Calculated properties

## Cd1 Hg5 S2 Se4 [P1], +1% biaxial strain in the (001) plane
r2SCAN results
lattice parameter along the a axis: 7.524 Å
unit cell dimension b: 7.528 Å
cell length c: 7.419 Å
density ρ: 7.270 g cm⁻³
mean NN distance: 2.607 Å
shortest Se nearest-neighbour distance: 2.667 Å

## Mg1 Mo1 N2 [P6<sub>3</sub>/mmc], +0.8% biaxial strain in the (11-20) plane
r2SCAN results
lattice parameter along the a axis: 2.926 Å
cell length c: 10.60 Å
density ρ: 6.300 g cm⁻³
mean NN distance: 2.131 Å
shortest N nearest-neighbour distance: 2.122 Å
distance from nitrogen to the furthest atom in its first coordination sphere: 2.168 Å
measured: unstrained Mg1 Mo1 N2 (P63/mmc): a = 2.924 Å (powder XRD)

## Ge5Si3 [P-43m]
r2SCAN results
lattice parameter along the a axis: 5.576 Å
density ρ: 4.286 g cm⁻³
mean NN distance: 2.410 Å

## Br1 Cs1 F2 [Pnnm], +1% biaxial strain in the (010) plane
r2SCAN results
lattice parameter along the a axis: 5.930 Å
unit cell dimension b: 7.640 Å
cell length c: 4.967 Å
density ρ: 3.701 g cm⁻³
mean NN distance: 2.249 Å
shortest F nearest-neighbour distance: 1.974 Å

## K1 N3 [P4/mmm]
HSE06 results
lattice parameter along the a axis: 3.617 Å
cell length c: 5.461 Å
density ρ: 1.886 g cm⁻³
mean NN distance: 1.629 Å
measured: K1 N3 (body-centred tetragonal, I4/mcm): density = 2.04 g/cm³

## Sn1 Ti3 [Pm-3m], -0.5% uniaxial strain along [111]
r2SCAN results
lattice parameter along the a axis: 4.150 Å
density ρ: 6.094 g cm⁻³
mean NN distance: 2.929 Å
shortest Ti nearest-neighbour distance: 2.929 Å
distance from titanium to the furthest atom in its first coordination sphere: 2.940 Å
strain averaged over the two transverse directions: 0.093 %
measured: unstrained Sn1 Ti3 (P63/mmc): density = 6 g/cm³

## F6 N1 O2 Ru1 [Cmmm], at 4.5 GPa
r2SCAN+D3(BJ) results
lattice parameter along the a axis: 6.660 Å
unit cell dimension b: 6.273 Å
cell length c: 5.369 Å
density ρ: 3.866 g cm⁻³
mean NN distance: 1.634 Å
shortest N nearest-neighbour distance: 1.113 Å

## As3 In4 N1 [P3m1], at 1.5 GPa
r2SCAN results
lattice parameter along the a axis: 4.094 Å
cell length c: 13.50 Å
density ρ: 5.915 g cm⁻³
mean NN distance: 2.445 Å
shortest In nearest-neighbour distance: 2.157 Å
distance from indium to the furthest atom in its first coordination sphere: 2.629 Å

## Ca1 Mn2 P2 [P-3m1]
r2SCAN results
lattice parameter along the a axis: 3.885 Å
cell length c: 6.808 Å
density ρ: 3.954 g cm⁻³
mean NN distance: 2.455 Å
shortest Mn nearest-neighbour distance: 2.338 Å
distance from manganese to the furthest atom in its first coordination sphere: 2.356 Å
measured: a = 4.101, c = 6.856 Å (trigonal CaAl2Si2-type, single crystal, 300 K, single-crystal XRD)

## Ba2 Bi1 O6 Sc1 [R-3], +1% biaxial strain in the (0001) plane
PBEsol results
lattice parameter along the a axis: 5.963 Å
cell length c: 14.33 Å
density ρ: 7.051 g cm⁻³
mean NN distance: 2.241 Å
shortest Bi nearest-neighbour distance: 2.107 Å
distance from bismuth to the furthest atom in its first coordination sphere: 2.107 Å

## Bi1 O3 Sb1 [Pna2<sub>1</sub>], +3% uniaxial strain along [100]
r2SCAN results
lattice parameter along the a axis: 5.708 Å
unit cell dimension b: 12.65 Å
cell length c: 4.972 Å
density ρ: 7.006 g cm⁻³
mean NN distance: 2.020 Å
shortest Sb nearest-neighbour distance: 1.967 Å

## zinc-blende CdTe [F-43m]
r2SCAN results
lattice parameter along the a axis: 6.558 Å
density ρ: 5.653 g cm⁻³
mean NN distance: 2.840 Å
average bond length from Te to its 4 closest atoms: 2.840 Å
measured: a = 6.481 Å (zincblende, 298 K), density = 5.85 g/cm³ (300 K)

## LuRhF6 [R-3]
PBEsol results
lattice parameter along the a axis: 5.396 Å
cell length c: 14.20 Å
density ρ: 5.450 g cm⁻³
mean NN distance: 1.988 Å

## PbO [Imm2], +1.6% biaxial strain in the (001) plane
r2SCAN results
lattice parameter along the a axis: 3.629 Å
unit cell dimension b: 14.09 Å
cell length c: 4.728 Å
density ρ: 9.199 g cm⁻³
mean NN distance: 2.280 Å
shortest Pb nearest-neighbour distance: 2.258 Å
measured: unstrained PbO (phase not stated): density = 9.3 g/cm³

## In1 K1 O2 [P6<sub>3</sub>/mmc], +2% biaxial strain in the (11-20) plane
r2SCAN results
lattice parameter along the a axis: 3.346 Å
cell length c: 12.47 Å
density ρ: 5.189 g cm⁻³
mean NN distance: 2.349 Å
shortest K nearest-neighbour distance: 2.744 Å
distance from potassium to the furthest atom in its first coordination sphere: 2.763 Å

## Cu2 Hg1 S2 Sn1 Te2 [Fmm2]
r2SCAN results
lattice parameter along the a axis: 8.377 Å
unit cell dimension b: 8.394 Å
cell length c: 11.66 Å
density ρ: 6.201 g cm⁻³
mean NN distance: 2.456 Å

## Ga1 O4 P1 [I-4]
PBEsol results
lattice parameter along the a axis: 4.907 Å
cell length c: 7.419 Å
density ρ: 3.062 g cm⁻³
mean NN distance: 1.592 Å
measured: Ga1 O4 P1 (trigonal, P3121): density = 3.567 g/cm³

## Cs1 S3 Si1 [P-1]
HSE06 results
lattice parameter along the a axis: 6.195 Å
unit cell dimension b: 7.004 Å
cell length c: 7.920 Å

## I6 In2 Rb1 Y1 [R3]
r2SCAN results
lattice parameter along the a axis: 8.652 Å
cell length c: 22.33 Å
density ρ: 4.010 g cm⁻³
mean NN distance: 3.179 Å

## Mo1 O8 V2 [Cmm2], +1% uniaxial strain along [001]
r2SCAN results
lattice parameter along the a axis: 3.637 Å
unit cell dimension b: 19.12 Å
cell length c: 4.186 Å
density ρ: 3.716 g cm⁻³
mean NN distance: 1.718 Å
shortest V nearest-neighbour distance: 1.579 Å
measured: Mo1 O8 V2 (Cmm2): a = 3.62, b = 19.4, c = 4.13 Å (diffraction, on the paper's own axes)

## ordered LaGaTe<sub>0.5</sub>Se<sub>1.5</sub> [Pm]
r2SCAN results
lattice parameter along the a axis: 6.002 Å
unit cell dimension b: 4.281 Å
cell length c: 8.120 Å
density ρ: 6.222 g cm⁻³
mean NN distance: 2.726 Å
lattice parameter β (conventional cell): 90.36 degrees

## dolomite-type BaB<sub>2</sub>SnO<sub>6</sub>
r2SCAN results
lattice parameter along the a axis: 5.040 Å
cell length c: 17.62 Å
density ρ: 4.803 g cm⁻³
mean NN distance: 1.578 Å
average bond length from B to its 3 closest atoms: 1.376 Å

## MgPb2SSe2 [P-3m1]
r2SCAN results
lattice parameter along the a axis: 4.142 Å
cell length c: 10.31 Å
density ρ: 6.814 g cm⁻³
mean NN distance: 2.884 Å

## Al2 As4 B1 Ga1 [P3m1]
r2SCAN results
lattice parameter along the a axis: 3.852 Å
cell length c: 12.83 Å
density ρ: 4.374 g cm⁻³
mean NN distance: 2.313 Å